How well do first-principles methods describe ErHg (Pm-3m)?

### Volume
| source | value | notes |
|---|---|---|
| r2SCAN | 24.39 Å³/atom | calculated |
| PBE | 25.12 Å³/atom | calculated |
| measured | 24.21 Å³/atom | diffraction |